{"formula": "MnRu3", "sg": "P4/mmm, #123", "case": "on the lattice of MnNi3", "xc": "GGA-PBE", "computed bandgap [eV]": 0.00}
{"formula": "As2Ga3P", "sg": "I-4m2, #119", "xc": "PBE0", "computed bandgap [eV]": 2.03}
{"formula": "Ca4OPSb", "sg": "Amm2, #38", "case": "Amm2 order with 67% unlike pairs", "xc": "r²SCAN", "computed bandgap [eV]": 1.36}
{"formula": "OSn", "sg": "Pmn2_1, #31", "case": "-0.5% uniaxial strain along [001]", "xc": "GLLB-SC", "computed bandgap [eV]": 2.45, "measured": "unstrained OSn (P4/nmm): band gap 0.7 eV"}
{"formula": "KZn2", "sg": "Fd-3m, #227", "xc": "r²SCAN", "computed bandgap [eV]": 0.00}
{"formula": "HgSSeZn", "sg": "Pmm2, #25", "case": "+3% biaxial strain in the (001) plane, other dimensions held", "xc": "PBE+D3(BJ)", "remark": "doubtful: the gap is so narrow that the bands may be crossed or inverted", "computed bandgap [eV]": 0.04}
{"formula": "In2N4ScY", "sg": "R-3m, #166", "xc": "GGA-PBEsol", "computed bandgap [eV]": 1.90}
{"formula": "double perovskite LiO6ReSr2", "sg": "Fm-3m, #225", "case": "+3% uniaxial strain along [111]", "xc": "optB86b-vdW", "computed bandgap [eV]": 1.75}
{"formula": "NaCl-type HRb", "xc": "GGA-PBEsol", "computed bandgap [eV]": 2.69, "measured": "optical gap 4.91 eV (at an unstated temperature, by optical transmission)"}
{"formula": "Ca2NaNb3O10", "sg": "P4/mmm, #123", "xc": "HSE06@PBE", "computed bandgap [eV]": 3.56}
{"formula": "AlGa5P6", "sg": "Cm, #8", "case": "-3% uniaxial strain along [010]", "xc": "HSE06@PBE", "computed bandgap [eV]": 2.06}
{"formula": "Bi4AsO4I", "sg": "C2/m", "case": "+1.5% uniaxial strain along [001]", "xc": "r²SCAN+D3(BJ)", "computed bandgap [eV]": 0.52}
{"formula": "alpha-Ge2Mo", "xc": "GGA-PBE", "computed bandgap [eV]": 0.00, "measured": "Ge2Mo (phase not stated): band gap 0 eV (metallic, no gap)"}
{"formula": "tetragonal H2Ti", "xc": "rev-vdW-DF2", "computed bandgap [eV]": 0.00, "measured": "H2Ti (Fm-3m): band gap 0 eV (metallic, no gap)"}
{"formula": "ZrNF", "sg": "F-43m", "case": "-0.5% uniaxial strain along [001]", "xc": "GLLB-SC", "computed bandgap [eV]": 5.87}
{"formula": "CdZnO2", "sg": "Pmc21", "case": "+0.75% biaxial strain in the (010) plane", "xc": "B3LYP", "computed bandgap [eV]": 1.95}
{"formula": "YTaO4", "sg": "P-4m2", "xc": "GGA-PBEsol", "computed bandgap [eV]": 2.32, "measured": "YTaO4 (phase not stated): optical gap 5.2 eV (luminescence excitation spectrum)"}
{"formula": "MgCdSn2O6", "sg": "R3", "xc": "GW (G0W0@PBE)", "computed bandgap [eV]": 2.93}
{"formula": "tetragonal GeS2", "sg": "I-42d, #122", "xc": "HSE06@PBE", "computed bandgap [eV]": 3.28, "measured": "GeS2 (amorphous): optical gap 3.07 eV (298 K, Tauc gap)"}
{"formula": "AsGa4P3", "sg": "P-43m, #215", "xc": "GW (G0W0@PBE)", "computed bandgap [eV]": 1.80, "measured": "GaP0.75As0.25 (alloy, F-43m): band gap 2.12 eV (300 K, indirect, single-crystal epitaxial film, optical measurement)"}
{"formula": "cubic AsGa", "case": "+2% uniaxial strain along [111], other dimensions held", "xc": "GGA-PBE", "computed bandgap [eV]": 0.00, "measured": "unstrained AsGa (sphalerite, F-43m): band gap 1.43 eV (at Γ)"}
{"formula": "PbZnSSe", "sg": "R3m", "xc": "B3LYP", "computed bandgap [eV]": 0.80}
{"formula": "O2Ti", "sg": "P3_121, #152", "xc": "HSEsol", "computed bandgap [eV]": 5.12, "measured": "O2Ti (phase not stated): band gap 3.0 eV (bulk)"}
{"formula": "Mo4S5Se3", "sg": "P3m1", "case": "+2% biaxial strain in the (0001) plane", "xc": "rev-vdW-DF2", "computed bandgap [eV]": 0.00}